tetragonal intermetallic WNi3In2 (P4/mmm) / r²SCAN / volume per atom: 14.3 Å3/atom
monoclinic Ca5As5P3 (Cm) / GGA-PBEsol / volume per atom: 23.5 Å3/atom
tetragonal barium silver phosphide BaAg2P2 (I4/mmm) / GGA-PBEsol / volume per atom: 20.4 Å3/atom
trigonal Ga2AlP2As (P-3m1), P = 6 GPa / GGA-PBEsol / minimum optical phonon frequency ω_min at the Γ point (imaginary modes negative): 92.09 cm-1
orthorhombic intermetallic Sc2AgGa3 (Pmm2), P = 16 GPa / r²SCAN / unit-cell parameter a: 3.017 Å / lattice parameter b: 4.261 Å / lattice parameter c: 7.347 Å / ρ_calc: 7.154 g/cm3 / average nearest-neighbor distance: 2.566 Å / ΔV/V_0: -12.51 %
Al3AsTe2 (C2/m) / PET-MAD-S 1.6 (machine-learned potential) / maximum zone-centre phonon frequency ω_max of the modelled cell: 320.7 cm-1
trigonal intermetallic ScPd2Mg2 (P-3m1) / r²SCAN / volume per atom: 19.5 Å3/atom
tetragonal Ga2At3 (I41/amd), +1.5% biaxial strain parallel to (110), zero out-of-plane strain / r²SCAN (remark: doubtful) / density of electronic states g(E) within roughly 0.2 eV on either side of the Fermi level: 0.141 states/eV per atom
Tl2Au2Se3S (Amm2), +1.2% uniaxial strain along [010] / HSE06 (remark: doubtful) / calculated smallest valence-to-conduction band gap at the same k-point: 1.277 eV
tetragonal ordered AlSb0.5As0.5 (P-4m2), 4/4 SL / PBE0 / calculated E_g: 2.17 eV
orthorhombic ordered InP0.75As0.25 (Amm2) / PET-MAD-S 1.6 (machine-learned potential) / E_f: -0.37 eV/atom
rock-salt TiN (Fm-3m), -1.2% biaxial strain in the (111) plane / r2SCAN-L / volume per atom: 9.4 Å3/atom; vs measured: unstrained TiN (Fm-3m): volume 9.51 Å³/atom (diffraction)
monoclinic KClF2 (C2/m) / GGA-PBEsol / minimum optical phonon frequency ω_min at the Γ point (imaginary modes negative): 91.87 cm-1 / relative permittivity ε_r (electronic contribution, averaged over directions): 2.129 / orientationally averaged refractive index in the long-wavelength limit: 1.459
SrCa3Zn6Ga2 (R3m) / GGA-PBEsol / volume per atom: 19.8 Å3/atom
monoclinic intermetallic CoFe2Cu2 (P2/m) / r²SCAN / calculated E_g: 0.00 eV
SrCa3S4 (P4/mmm), +1.5% uniaxial strain along [110], other dimensions held / r²SCAN (remark: without LO-TO splitting) / highest optical phonon frequency at Γ: 292 cm-1
rhombohedral Hg6ZnS2Se5 (R3m) / GGA-PBEsol / bulk elastic modulus: 55 GPa
tetragonal intermetallic La3RuZn2 (P4/mmm) / TPSS / volume per atom: 24.5 Å3/atom
hexagonal cesium scandium sulfide CsScS2 (P63/mmc), P = 3 GPa / GGA-PBEsol / minimum optical phonon frequency ω_min at the Γ point (imaginary modes negative): 55.68 cm-1 / relative permittivity ε_r (electronic contribution, averaged over directions): 6.389 / orientationally averaged refractive index in the long-wavelength limit: 2.528 / birefringence Δn (n_e − n_o): -0.209
tetragonal intermetallic SrMg2InSn (I4mm) / optB88-vdW / E_f: -0.42 eV/atom
tetragonal intermetallic LuIn2Al (P4/mmm) / PET-OMAD-S (machine-learned potential) / bulk elastic modulus: 72 GPa
rhombohedral vanadium gallium fluoride VGaF6 (R-3), ε_biax = +2.25% in the (0001) plane / HSE12s / maximum local spin moment: 1.679 Bohr magnetons / E(ε) − E(0): 1.541 meV/atom / average in-plane stress (σ_xx + σ_yy)/2 (tensile > 0): 0.862 GPa
monoclinic ordered Sc0.5Ga0.25Al0.25N (P2/m) / GGA-PBEsol / bulk elastic modulus: 227 GPa
LiFe2IO6 (R3), on the lattice of LiNi2IO6 / HSE06 / average nearest-neighbor distance: 1.930 Å / mean distance between the iron site and the 6 closest atoms: 2.001 Å
Mg2Sc2N2SO (I4/mmm) / PBEsol+D3(BJ)-ATM (remark: doubtful) / static dielectric constant ε_0: 155.2
tetragonal cadmium indium oxide CdIn2O4 (P-42m) / PET-OMAD-S (machine-learned potential) / volume per atom: 17.3 Å3/atom; vs measured: CdIn2O4 (Fd-3m): volume 13.75 Å³/atom (diffraction)
B5AlP4As2 (P3m1) / PET-MAD-S 1.6 (machine-learned potential) / E_f: -0.17 eV/atom
trigonal lanthanum lutetium oxide La3LuO6 (P3m1), P = 5 GPa / r²SCAN / volume per atom: 14.9 Å3/atom
tetragonal silver mercury aluminum oxide AgHg2AlO4 (I-42m) / GGA-PBEsol / volume per atom: 14.8 Å3/atom
tetragonal ordered Sr0.5Ca0.5SnN2 (P4mm) / GGA-PBEsol / minimum optical phonon frequency ω_min at the Γ point (imaginary modes negative): 15.38 cm-1
cubic francium silver bismuth bromide Fr2AgBiBr6 (Fm-3m) / GAM / hole conductivity effective mass (directional harmonic mean): 0.455 m_e
trigonal V2TiSiC4 (P3m1), +2.25% uniaxial strain parallel to [0001] / MS-PBEl / volume per atom: 11.8 Å3/atom